DFT results

When Ca7Al (Fm-3m) is calculated with PBE, the formation energy is 0.05 eV per atom.

When CrO3 (Ama2) is measured, the density is 2.82 g/cm³ (orthorhombic, X-ray). We ran r2SCAN+U on CrO3 (Ama2) and found that its density is 2.82 g/cm³.

Measurements on K2Te (Fm-3m) find a density of 2.52 g/cm³ (fluorite, pycnometric). When antifluorite K2Te is calculated with r2SCANh, the calculated least direct gap is 3.11 eV, the calculated band gap with spin-orbit coupling is 2.85 eV, the density is 2.50 g/cm³ and the energy above competing phases is -182 meV/atom.

When RbPd2F5 (Imma) is calculated with HSE06, the calculated least direct gap is 2.54 eV.

We ran PBE0 on LiCaF3 (R3c) and found that its volume is 12.3 Å³ per atom.

We ran r2SCAN+rVV10 on CoMn2O4 (I41/a) and found that its volume is 10.5 Å³ per atom.

We ran HSE06 on Ba2HfMoO6 (P4/mmm) and found that its magnetic moment is 0.00 μB per atom.

Measurements on Zr0.5Ti0.5O2 (orthorhombic, Pbcn) find a density of 5.15 g/cm³ (theoretical density from unit cell). When ordered Zr0.5Ti0.5O2 (Cmcm) (spin-unpolarized) is calculated with r2SCAN+U, the density is 4.07 g/cm³.

We ran HSE06 on PbBrCl (Pnma) and found that its calculated least direct gap is 4.55 eV.

When ZrVB4 (P6/mmm) is calculated with r²SCAN, the volume is 9.0 Å³ per atom.

When InOBr (Pmmn) is calculated with vdW-DF3-opt2, the exfoliation energy is 13.9 meV/Å².

When SrNiSn3 (I4mm) is measured, the volume is 24.44 Å³/atom (diffraction). We ran r²SCAN on SrNiSn3 (I4mm) and found that its volume is 24.5 Å³ per atom.